## cubic CuAgNi₂ [#225]
DFT-PBE results
volume: 13.0 Å3/atom

## hexagonal WN (tungsten mononitride) [#194], (0001) plane strained biaxially by +1.5%
PET-OMat-S (machine-learned potential) results
volume: 10.5 Å3/atom
experiment: unstrained WN (P-6m2): volume 10.23 Å³/atom (diffraction)

## CdZnSe2 [P3m1]
PBEsol+D3 results
volume: 24.3 Å3/atom

## B20 cobalt monosilicide
DFT-PBE results
volume: 10.9 Å3/atom

## cubic AgRuO₃ [#227], +1% [111] uniaxial strain
DFT (LDA) results
volume: 12.1 Å3/atom

## TiTaN [Cmmm]
PET-OMat-S (machine-learned potential) results
volume: 13.0 Å3/atom

## tetragonal Al₃Ag [#123], (001) plane strained biaxially by -1%
DFT-PBEsol results
volume: 16.0 Å3/atom

## orthorhombic Ta₂O₅ (tantalum(V) oxide) [#65]
PET-MAD-S 1.6 (machine-learned potential) results
volume: 13.8 Å3/atom
experiment: Ta2O5 (Pmmm): volume 12.73 Å³/atom (diffraction)

## trigonal WReS₃Te [#156]
rev-vdW-DF2 results
volume: 19.8 Å3/atom

## tetragonal ordered GaP₀.₅As₀.₅ [#115]
PBE+D4 results
volume: 21.3 Å3/atom

## tetragonal CuMgAsCl [#119]
PET-MAD-S 1.6 (machine-learned potential) results
volume: 19.4 Å3/atom

## hexagonal Pt₅Gd [#191]
DFT-PBEsol results
volume: 17.8 Å3/atom

## trigonal ordered Ge₀.₈₇₅Sn₀.₁₂₅ [#156]
r2SCAN+rVV10 results
volume: 24.1 Å3/atom

## cubic perovskite RbZnF3 [Pm-3m], -1% biaxial strain in the (110) plane
DFT-PBEsol results
volume: 13.7 Å3/atom
experiment: unstrained RbZnF3 (P63/mmc): volume 14.50 Å³/atom (diffraction)

## Ti3IrSi4 [Pm]
DFT-PBE results
volume: 14.5 Å3/atom

## orthorhombic ordered Mg₀.₇₅Zn₀.₂₅O [#65]
DFT-PBE results
volume: 9.7 Å3/atom